Computed values

Formula & Space group & System & Functional & Remark & Result & expt. \\
\hline
MnCo$_{4}$Ni$_{4}$ & I4/mmm & (100) facet, film 7.4 angstroms in thickness & HSE12 & doubtful: it includes the strain energy of another functional's geometry & surface energy γ 1.9 J/m2 & - \\
Ag$_{6}$Al & R$\bar{3}$ & (0001) facet, film 9.3 angstroms in thickness & r²SCAN & - & surface energy γ 0.9 J/m2 & - \\
Ba$_{2}$Al & P$\bar{6}$2m & (10$\bar{1}$0) facet, film 22.7 angstroms in thickness & r²SCAN & - & density of states within about 0.2 eV of the Fermi energy 1.040 states/eV per atom & - \\
Ti$_{2}$NSb & P6$_{3}$/mmc & (11$\bar{2}$0) facet, film 8.0 angstroms in thickness & HSE06 & doubtful: it includes the strain energy of another functional's geometry & surface energy γ 1.4 J/m2 & - \\
BaAgCuSb2 & - & (100) film, about 7 Å thick (on the ordered crystal's own axes), with Li for the outermost Cu & HISS & - & calculated band gap 0.0 eV & - \\
Pd2AgSb & Fm-3m & (110) surface, 4.6 Å film & AM05 & - & density of states within about 0.2 eV of the Fermi energy 0.477 states/eV per atom & - \\
YCuOSe & P4/nmm & Li substituting for Cu, 1 in 8 & r²SCAN & - & lattice parameter along the a axis 3.875 Å; c-axis lattice parameter 8.748 Å; mean dopant–neighbour distance over the 8 closest atoms 2.646 Å; change in average atomic volume 0.292 % & - \\
HfV3Al2C2 & P3m1 & neutral V vacancy (site 3 of 3), 32-atom cell, from the pure elements & HSE06 & doubtful: it includes the strain energy of another functional's geometry & formation enthalpy 3.9 eV & - \\
MgHfBi & P4/nmm & - & PBEsol & - & E$_{f}$ -0.3 eV per atom & - \\
TlGeF$_{2}$Br & P2$_{1}$/m & nanosheet, number of layers: 1 & rVV10 & - & mean nearest-neighbour distance 2.242 Å; thickness between the outermost atoms 5.520 Å; lattice parameter along the a axis 5.629 Å; b 5.682 Å & - \\
BaAg$_{2}$SiSe$_{2}$Te$_{2}$ & Fmm2 & (110) facet, film 10.9 angstroms in thickness & PBEsol & - & calculated E$_{g}$^dir 0.960 eV & - \\
KThCuS3 & Cmcm & neutral S vacancy (5-fold site), 36-atom cell & r2SCAN+D4 & - & calculated widest gap in the density of states around E$_{F}$ 1.298 eV; calculated energy gap between occupied and unoccupied states 1.298 eV & undoped KThCuS3 (Cmcm): optical gap = 2.95 eV (at an unstated temperature, by optical spectroscopy) \\
C40 NbSi2 & P6222 & (0001) surface, 13.1 Å film & PBEsol & - & work function Φ 4.1 eV & NbSi2 (P6222): work function = 4.19 eV (298 K) \\
W3Se2 & I4/mmm & - & r2SCAN+rVV10 & - & volume 18 Å³ per atom & - \\
TiCo$_{2}$Ni$_{3}$Al$_{4}$ & P4mm & - & HSE06 & - & density of states within about 0.4 eV of the Fermi energy 0.405 states/eV per atom & - \\
Sr$_{2}$AuGe$_{3}$ & Fmmm & - & r²SCAN & - & density of states within about 0.4 eV of the Fermi energy 0.217 states/eV per atom & - \\
Ag$_{4}$CuAl$_{3}$ & P2/m & - & r²SCAN & - & density of states within about 0.2 eV of the Fermi energy 0.237 states/eV per atom & - \\
Y2NiGe3 & P6/mmm & Fe substituting for Ni, 1 in 4 & r²SCAN & - & ΔE$_{sub}$ 1.4 eV & - \\
Ba2ZnGa4Si3 & P-4m2 & neutral Si vacancy (4-fold site), 30-atom cell & r²SCAN & - & mean outward relaxation of the nearest neighbours around the defect 0.099 Å; largest host-atom relaxation distance 0.134 Å & - \\
Hf4TiCN4 & I4/m & neutral Hf vacancy, 30-atom cell, from the pure elements & HSE06 & doubtful: it includes the strain energy of another functional's geometry & formation enthalpy 2.8 eV & - \\
ordered Ga$_{0.25}$Al$_{0.75}$N & P$\bar{4}$m2 & neutral aluminum-site vacancy (V$_\text{Al}$) (site 2 of 2), cell size N$_{atoms}$ = 32 & DD-PBE0 & doubtful & calculated widest gap in the density of states around E$_{F}$ 1.954 eV & Ga0.25Al0.75N (alloy, wurtzite, P63mc): band gap = 5.25 eV (film, 300 K, deep-UV photoluminescence) \\
Pd$_{3}$AuBi$_{6}$Sb$_{2}$ & R$\bar{3}$ & - & r2SCAN+SOC & - & density of states within about 0.4 eV of the Fermi energy 0.425 states/eV per atom & - \\
Sc$_{4}$InAlN$_{6}$ & P3m1 & mercury atom occupying an indium lattice site (Hg$_\text{In}$), 1 out of 4 & HSE06 & doubtful: it includes the strain energy of another functional's geometry & ΔE$_{sub}$ 4.2 eV & - \\
Ta$_{4}$VNi & Amm2 & - & PBEsol+DMFT & - & largest local d moment surviving at long times in the paramagnet 0.366 μ_B; maximum short-time (τ = 0) d-shell moment 1.853 μ_B; quasiparticle mass enhancement factor m*/m$_{b}$ 1.159 & - \\
Ir$_{2}$CoNiAl$_{4}$ & P4/mmm & gold atom occupying a nickel lattice site (Au$_\text{Ni}$), 1 out of 4 & r2SCAN+rVV10 & - & ΔE$_{sub}$ 0.9 eV & - \\
Ba$_{2}$SrIn & P4mm & cesium atom occupying a barium lattice site (Cs$_\text{Ba}$) (12-fold site), 1 out of 16 & r2SCAN+D4 & - & ΔE$_{sub}$ 0.5 eV & - \\
Hf$_{2}$Zr$_{2}$NbN$_{5}$ & C2 & tungsten atom occupying a zirconium lattice site (W$_\text{Zr}$) (site 1 of 2), 1 out of 6 & r²SCAN & - & ΔE$_{sub}$ 3.8 eV & - \\
Mg$_{3}$BePo$_{4}$ & P$\bar{4}$3m & - & HSE06 & - & density 5.681 g/cm3; mean nearest-neighbour distance 2.686 Å; lattice parameter along the a axis 6.450 Å; avg. distance from Be to its 4 NNs 2.574 Å; avg. distance from Mg to its 4 NNs 2.873 Å & - \\
CaHfO$_{3}$ & Cmcm & lanthanum atom occupying a calcium lattice site (La$_\text{Ca}$) (4-fold site), 1 out of 8 & MS-PBEl & doubtful: it includes the strain energy of another functional's geometry & ΔE$_{sub}$ 0.9 eV & - \\
Cs$_{2}$MgI$_{4}$ & I4/mmm & - & HSE06 & - & calculated band gap 3.5 eV & - \\
Au$_{2}$AgInSb & P3m1 & (11$\bar{2}$0) facet, film 8.6 angstroms in thickness & HSE06 & - & calculated band gap 0.0 eV & - \\
Li$_{4}$OBr$_{2}$ & I4/mmm & - & r2SCAN+D3(BJ)-ATM & - & calculated band gap 5.5 eV & - \\